First-principles data

Crystal & Space group & Case & expt. & Theory & Remark & Result \\
\hline
wurtzite MgO & - & - & MgO (periclase, Fm-3m): density 3.6 g/cm³ (298 K) & GGA-PBEsol & - & density 2.828 g/cm³; mean distance to the nearest neighbour 1.974 Å; lattice constant a 3.301 Å; lattice constant c 5.015 Å; mean distance from the Mg site to its 4 nearest neighbours 1.979 Å \\
ordered Zr0.5Ti0.5Cl4 & P2, #3 & +1.5% biaxial strain parallel to (001) & - & r2SCAN meta-GGA & doubtful & electron effective mass 5.81 electron masses \\
InScMn2O6 & P-3m1 & - & - & LAK & doubtful: it includes the strain energy of another functional's geometry & formation energy -2.55 eV per atom \\
TiAlO3 & R32 & - & - & GGA-PBEsol & - & formation energy -2.99 eV per atom \\
AgHgI2 & P3m1, #156 & - & - & PET-OMAD-S (machine-learned potential) & - & volume 38.4 Å³ per atom \\
Mg2PbP2 & P-4m2 & - & - & DFT-LDA & - & density of states within about 0.2 eV of the Fermi level 0.450 states/eV per atom; elastic constant C11 90.71 GPa; elastic constant C12 50.21 GPa; elastic constant C13 37.70 GPa; elastic constant C33 130.0 GPa; elastic constant C44 -2.23 GPa \\
Cd2PtZn & P4/mmm & - & - & MACE-MPA-0 (machine-learned potential) & - & volume 18.3 Å³ per atom \\
CaF2-type CoSi2 & - & +1.5% (001) biaxial strain, out-of-plane dimension fixed & - & PET-OMAD-S (machine-learned potential) & - & lowest optical phonon at the zone centre (negative if imaginary) 301.5 cm⁻¹ \\
Zn2Sn3O8 & P63mc, #186 & - & - & SevenNet-0 (machine-learned potential) & - & volume 12.7 Å³ per atom \\
CdCl2 & R-3m, #166 & - & - & rev-vdW-DF2 & - & lowest optical phonon at the zone centre (negative if imaginary) 126.9 cm⁻¹ \\
rock-salt CsCl & Fm-3m & at 4 GPa & CsCl (Pm-3m) at ambient pressure: band gap 8.3 eV & GW (G₀W₀@PBE) & - & calculated smallest direct gap 7.604 eV \\
Ga3NO3 & P63/m, #176 & +2.4% (10-10) biaxial strain, out-of-plane dimension fixed & - & GGA-PBEsol & - & mean distance to the nearest neighbour 1.877 Å; shortest distance from Ga to its first shell of neighbours 1.848 Å; longest distance from Ga to its first shell of neighbours 1.925 Å \\